DFT results

Task: estimate the DFT (PBEsol) result for Cr2RbKO3 in R-3m.
Answer: volume 23.6 Å³ per atom

Task: estimate the DFT (LDA) result for HgMgTe2 in R3m.
Answer: volume 33.0 Å³ per atom

Task: estimate the DFT (PBEsol) result for PtGe3Se3Te in P4/mmm (+2% uniaxial strain along [110]).
Answer: volume 21.0 Å³ per atom

Task: estimate the DFT (r2SCAN) result for WZrK2O6 in P4/mmm (at 3 GPa).
Answer: volume 13.1 Å³ per atom

Task: estimate the DFT (r2SCAN) result for Mo5W3 in C2 (under biaxial strain of -1.2% in the (001) plane).
Answer: volume 15.6 Å³ per atom

Task: estimate the EAM (force field) result for Co10Pd5Ni in Pm.
Answer: volume 12.4 Å³ per atom

Task: estimate the DFT (LDA) result for ZnC6 in P6/mmm.
Answer: volume 13.9 Å³ per atom

Q: What does DFT (PBEsol) give for AlGa3O6 in Cm?
A: The volume is 10.3 Å³ per atom.

Measurements on unstrained CdTe (F-43m) find a volume of 34.01 Å³/atom (diffraction).
Task: estimate the DFT (PBEsol) result for NaCl-type cadmium telluride (uniaxial strain ∥ [110]: -0.75%).
Answer: volume 27.0 Å³ per atom

Task: estimate the vdW-DF-cx result for SnCdO2 in P4mm.
Answer: volume 16.9 Å³ per atom

As measured, ZnMn (Pm-3m) has a volume of 14.47 Å³/atom (diffraction).
Task: estimate the DFT (PBEsol) result for ZnMn in Pm-3m.
Answer: volume 12.7 Å³ per atom

Task: estimate the SevenNet-0 (machine-learned potential) result for ZnCd2Se3 in I4/mmm.
Answer: volume 22.4 Å³ per atom

Measurements on BN (F-43m) find a volume of 5.91 Å³/atom (diffraction).
Task: estimate the optB88-vdW result for boron nitride in Fmm2.
Answer: volume 8.9 Å³ per atom

Task: estimate the PW91 result for RbLiGe2Cl6 in P4/mmm (at 3 GPa).
Answer: volume 26.3 Å³ per atom

Q: What does DFT (PBE) give for AlY6N7 in C2/m?
A: The volume is 14.0 Å³ per atom.

Task: estimate the DFT (PBE) result for Al2Ga3InN6 in Cm.
Answer: volume 12.0 Å³ per atom